When O2 Sn1 Zn1 (space group R-3m) is calculated with MACE-MPA-0 (machine-learned potential), the atomic volume is 13.2 A^3/atom.

We ran PET-OMat-S (machine-learned potential) on monoclinic Nb6C5 (space group C2/m) (+4.5% biaxial strain in the (010) plane) and found that its atomic volume is 13.2 A^3/atom. When unstrained Nb6C5 (C2/m) is measured, the volume is 12.00 Å³/atom (diffraction).